At the PBEsol level, bcc Fe shows a bulk modulus of 224 GPa. When it is measured, the bulk modulus is 170 GPa (293 K).

According to PBEsol, Zn4SeTe3 [P-4m2] has a bulk modulus of 54 GPa.

At the PET-MAD-S 1.6 (machine-learned potential) level, WTiCN [P3m1] shows a bulk modulus of 285 GPa.

At the LDA level, rock-salt YSb shows a bulk modulus of 69 GPa. Measurements on it find a bulk modulus of 58 GPa.

According to PBE+D3, AlGaAsSb [P3m1] (keeping the GaAlPSb lattice) has a bulk modulus of 74 GPa.

At the MACE-MPA-0 (machine-learned potential) level, TaNb7N8 [Fmm2] shows a bulk modulus of 407 GPa.

According to PBE, antiperovskite CdCNi3 has a bulk modulus of 185 GPa.

At the PET-OMat-S (machine-learned potential) level, TiSrO3 [Pm-3m] (keeping the SrMnO3 lattice) shows a bulk modulus of 209 GPa. Experimentally, unstrained TiSrO3 (Pm-3m) has a bulk modulus of 179 GPa.

According to MACE-MPA-0 (machine-learned potential), ScGaN2 [P3m1] (on the lattice of InGaN2) has a bulk modulus of 87 GPa.

At the PBEsol level, MgCaSi [P4/nmm] (keeping the BaMgSi lattice) shows a bulk modulus of 22 GPa.

At the rigid-ion Morse (force field) level, ZnMgO2 [Pmn21] shows a bulk modulus of 134 GPa.

According to PBEsol, NbP [Fm-3m] has a bulk modulus of 185 GPa. Experiment gives NbP (I41md) a bulk modulus of 207 GPa (synchrotron XRD in a diamond anvil cell).

According to rev-vdW-DF2, face-centered cubic Au has a bulk modulus of 160 GPa. In the lab, Au (Fm-3m) shows a bulk modulus of 180 GPa (fcc).

According to EAM (force field), Ni [Fm-3m] has a bulk modulus of 181 GPa. In experiments on Ni (Fm-3m), the bulk modulus is 177 GPa (298 K).

At the PET-OMAD-S (machine-learned potential) level, AlNbWN3 [P-62c] shows a bulk modulus of 287 GPa.

According to GFN1-xTB (tight binding), BN [Fm-3m] has a bulk modulus of 376 GPa. In experiments on BN (zinc blende, F-43m), the bulk modulus is 395 GPa (single crystal, 295 K, x-ray diffraction in diamond anvil cell).

At the PET-OMAD-S (machine-learned potential) level, Sc2BAlN4 [P4/mmm] shows a bulk modulus of 193 GPa.

At the PBE level, HfGeO4 [P-421m] shows a bulk modulus of 202 GPa. Measurements on HfGeO4 (I41/a) find a bulk modulus of 242 GPa.

According to LDA, Ga2TeS [R-3m] has a bulk modulus of 68 GPa.

According to PBEsol, B1 LaTe has a bulk modulus of 62 GPa. In the lab, LaTe (Fm-3m) shows a bulk modulus of 60.6 GPa.

According to PET-OMat-S (machine-learned potential), Pd4Co2Fe [R-3m] has a bulk modulus of 162 GPa.

According to PBE, rock-salt InN [Fm-3m] (on the lattice of ZrN) has a bulk modulus of 222 GPa. Experiment gives unstrained InN (rocksalt, Fm-3m) a bulk modulus of 170 GPa.

According to PET-OMat-S (machine-learned potential), ZnLi2 [P6/mmm] has a bulk modulus of 28 GPa.

At the PBEsol level, Cu2Th [P6/mmm] shows a bulk modulus of 106 GPa.

At the PBEsol level, face-centered cubic Ir shows a bulk modulus of 385 GPa. Experiment gives it a bulk modulus of 370 GPa (fcc).

At the MACE-MPA-0 (machine-learned potential) level, GaAlSc2Cd2O8 [Pm] shows a bulk modulus of 144 GPa.

According to GFN1-xTB (tight binding), AlGa3P3Sb [Pmm2] has a bulk modulus of 67 GPa.

According to SevenNet-l3i5 (machine-learned potential), YSc2In2N5 [P1] has a bulk modulus of 171 GPa.

At the GFN1-xTB (tight binding) level, Ga4As3Sb [Amm2] shows a bulk modulus of 56 GPa.

At the PW91 level, B2 RuGa shows a bulk modulus of 202 GPa.

At the SevenNet-l3i5 (machine-learned potential) level, AlRu2W [Fm-3m] shows a bulk modulus of 245 GPa.

According to SevenNet-l3i5 (machine-learned potential), Ti2CN [P4/mmm] has a bulk modulus of 260 GPa.